Within r2SCAN, Rb3GdSc2O6 [C2/m] is found to have a bulk modulus K of 98 GPa.
A (10-1)-oriented surface of Ni4GeAs [P2_1/m, no. 11] (no spin) was studied in r2SCAN, where its work function Φ equals 4.81 eV.
Mn2Ti2F15 [P2_1, no. 4] was studied in r2SCAN+U+rVV10, where its calculated bandgap energy equals 1.60 eV.
SrLaSiO3N [Pnma, no. 62] was studied in SCAN, where its magnetic moment per atom equals 0.00 Bohr magnetons per atom.
Within r2SCAN, a (310)-oriented surface of ordered Sn0.125Ge0.5Si0.375 [P-43m, no. 215] is found to have an E_surf of 1.21 J/m².
Within r2SCAN+rVV10, selenium dioxide [P4_12_12, no. 92] is found to have a magnetic moment per atom of 0.00 Bohr magnetons per atom.
cesium nitrate [Pnma, no. 62] was studied in r2SCAN+rVV10, where its volume equals 17.7 A^3/atom. In experiments on CsNO3 (P31), the volume is 17.70 Å³/atom (diffraction).
Within r2SCAN, MgGa3GeN5 [Cmc21] is found to have a heat of formation of -0.65 eV per atom.
Within r2SCAN, ordered inverse spinel Mg2VO4 [P4_122, no. 91] is found to have a density of 3.69 g/cm³, a signed distance to the hull of all other phases (positive above) of 22 meV/atom and an atomization energy per atom of 5.62 eV per atom. In the lab, Mg2VO4 (spinel, Fd-3m) shows a density of 3.66 g/cm³ (X-ray density).
BiAs3O6 [P-1, no. 2] was studied in r2SCAN, where its shear modulus equals 13 GPa and its modulus of elasticity in tension equals 32 GPa.
AuVO4 [P2_1/m, no. 11] was studied in r2SCAN+rVV10, where its bulk modulus K equals 47 GPa.
Within r2SCAN, Ca4ReN4 [P-1, no. 2] is found to have a volume of 15.3 A^3/atom.
Ti8CN7 [Fm-3m, no. 225] was studied in r2SCAN, where its heat of formation equals -1.84 eV per atom.
Cu3BS3 [Pnma] was studied in r2SCAN+rVV10, where its shear modulus equals 29 GPa and its modulus of elasticity in tension equals 79 GPa.
Mo4SiTe8 [F-43m, no. 216] was studied in HSE06, where its calculated bandgap energy equals 0.31 eV.
Within r2SCAN, Ba2Sr2ZnSc2HfO8Te2 [I-4m2, no. 119] is found to have a bulk modulus K of 92 GPa.
The (10-10) surface of wurtzite AlAs [P63mc] (against: CdTe) was studied in HSE06, as a correction to r2SCAN+rVV10, where its ionisation energy calculated with HSE06 equals 5.73 eV and its electron affinity χ calculated with HSE06 equals 3.34 eV. In experiments on AlAs (F-43m), the ionisation energy is 6 eV and the electron affinity is 3.5 eV (approximate value).
Bi7SnSi5O20(AsO4) [P1] was studied in HSE06, where its calculated bandgap energy equals 3.68 eV.
Zr5Sn3N [P63/mcm] was studied in r2SCAN, where its heat of formation equals -0.95 eV per atom.
Ba2LuHfHO5 [P4/mmm, no. 123] was studied in HSEsol, where its volume equals 14.7 A^3/atom.
Within r2SCAN, BaMgAl [P4/nmm, no. 129] is found to have a magnetic moment per atom of 0.00 Bohr magnetons per atom.
ordered In1.5Al0.5F3 [Immm, no. 71] was studied in r2SCAN, where its magnetic moment per atom equals 0.00 Bohr magnetons per atom.
Sc6As5S [C2/m] was studied in RPBE, where its RPBE adsorption energy of H equals 0.91 eV, its adsorption energy of OH calculated with the RPBE functional equals -0.56 eV and its RPBE ΔΔE_ads (H − OH) equals 1.47 eV.
Within r2SCAN, LuScC [R3, no. 146] is found to have a shear modulus of 59 GPa and a modulus of elasticity in tension of 144 GPa.